First-principles data

## Ag5Te2Se [C2/c], (110) surface, 8.7 Å film
GGA-PBEsol results
remark: doubtful: the gap is so narrow that the bands may be crossed or inverted
theoretical minimum vertical band gap: 0.052 eV

## MgTi2Sn [P4/mmm], In substituting for Mg, 1 in 8
vdW-DF2 results
remark: doubtful: it includes the strain energy of another functional's geometry
substitution energy: 0.41 eV

## Cd₂MgSe₂Te [P3m1, #156], (11-20)-oriented surface, 8.7 Å thick film
HSEsol results
electron affinity χ: 3.79 eV

## AsSr [Immm, #71], (100)-oriented surface, 11.4 Å thick film
HSE results
ionization energy: 3.14 eV

## rhombohedral CuO₂Sc, (11-20)-oriented surface, 8.0 Å thick film
r2SCAN+D3(BJ)-ATM results
electron affinity χ: 1.66 eV

## Cu₂CdGeSe₄ (copper cadmium germanium selenide) [Pc, #7], neutral point defect Cu_Ge, 32-atom supercell, elemental reference states
r²SCAN results
defect formation enthalpy ΔHf: 0.91 eV

## AlInPSb [R3m, #160], point defect Mg_In (next to 4 Sb), 1/8 substitution
LDA results
remark: doubtful
net spin magnetization integrated over the cell: 0.000 Bohr magnetons
largest local spin magnetic moment μ_spin: 0.000 Bohr magnetons

## Co₃Cu₃Pt₂ [Pmmm, #47]
GGA-PBEsol results
length of lattice vector a: 3.620 Å
cell length b: 3.706 Å
cell parameter along the c axis: 7.216 Å

## PtSe₄Te [P-1, #2]
rVV10 results
bulk modulus: 40 GPa

## Rb2TcF6 [P-3m1]
GGA-PBEsol results
length of lattice vector a: 5.940 Å
cell parameter along the c axis: 4.793 Å
expt.: a = 5.949, c = 4.759 Å (200 K, diffraction)

## GeS₂ (germanium disulphide) [Fdd2, #43], point defect Se_S (site 1 of 3), 1/24 substitution
PBEsol+D3(BJ) results
theoretical largest gap near EF: 2.241 eV
theoretical energy gap between occupied and unoccupied states: 2.241 eV
expt.: undoped GeS2 (phase not stated): band gap 3.4 eV

## BaPPd [P-6m2, #187], neutral point defect V_P, 24-atom supercell, elemental reference states
WC results
remark: doubtful: it includes the strain energy of another functional's geometry
defect formation enthalpy ΔHf: 2.46 eV